Q: What does GW (G₀W₀@PBE) give for SnSi7 (space group P-43m) (+1.5% uniaxial strain along [110], other dimensions held)?
A: The calculated minimum direct energy gap is 0.599 eV.

Q: What does GW (G₀W₀@PBE) give for SnSi3 (space group No. 115) (+2.25% strain applied along the [110] axis)?
A: The calculated minimum direct energy gap is 0.753 eV.

Task: estimate the PBE0 result for NbTa3O10 (space group No. 6).
Answer: calculated minimum direct energy gap 4.789 eV

Task: estimate the r2SCAN result for indium monotelluride (InTe) (space group No. 140).
Answer: calculated minimum direct energy gap 0.257 eV
In the lab, InTe (I4/mcm) shows a band gap of 0.22 eV (polycrystal, optical absorption).

Q: What does GW (G₀W₀@PBE) give for InGaSe2 (space group P-6m2)?
A: The calculated minimum direct energy gap is 1.233 eV.

Task: estimate the revPBE result for FePI (space group No. 31) (uniaxial strain ∥ [010]: +2%, transverse dimensions constant) (remark: doubtful: the gap is so narrow that the bands may be crossed or inverted).
Answer: calculated minimum direct energy gap 0.395 eV

Q: What does TPSS give for NbBiCa2O6 (space group No. 87)?
A: The calculated minimum direct energy gap is 2.109 eV.

Task: estimate the PBEsol result for CdZn6Se3Te4 (space group R3m) (remark: doubtful: the gap is so narrow that the bands may be crossed or inverted).
Answer: calculated minimum direct energy gap 0.082 eV

Task: estimate the GW (G₀W₀@PBE) result for ZrHf3O8 (space group No. 111).
Answer: calculated minimum direct energy gap 6.176 eV

Q: What does r2SCAN give for TlSbI4 (space group No. 65)?
A: The calculated minimum direct energy gap is 0.849 eV.

Task: estimate the GFN1-xTB (tight binding) result for rock-salt AgCl (space group Fm-3m) (-0.75% uniaxial strain along [110]).
Answer: calculated minimum direct energy gap 3.125 eV
In experiments on unstrained AgCl (Fm-3m), the smallest direct gap is 5.15 eV (single crystal, direct transition at zone centre).

Q: What does LDA give for TiSi3O8 (space group Cmmm)?
A: The calculated minimum direct energy gap is 1.651 eV.

Task: estimate the GW (G₀W₀@LDA) result for magnesium chloride (MgCl2) (space group No. 136) ((001) biaxial strain, ε∥ = +2%, ε⊥ = 0).
Answer: calculated minimum direct energy gap 6.963 eV
When unstrained MgCl2 (R-3m) is measured, the band gap is 9.2 eV.

Task: estimate the LAK result for Ga3AsSb2 (space group No. 44).
Answer: calculated minimum direct energy gap 0.665 eV

Q: What does HSEsol give for wurtzite aluminum phosphide (space group No. 186)?
A: The calculated minimum direct energy gap is 3.160 eV.
As measured, AlP (F-43m) has a smallest direct gap of 3.6 eV (298 K).

Q: What does HSE06 give for MoWSe4 (space group No. 187) ((0001) biaxial strain, ε∥ = +2.4%, ε⊥ = 0)?
A: The calculated minimum direct energy gap is 1.620 eV.
Measurements on unstrained MoWSe4 (alloy, P63/mmc) find a smallest direct gap of 1.6 eV (80 K, reflectance).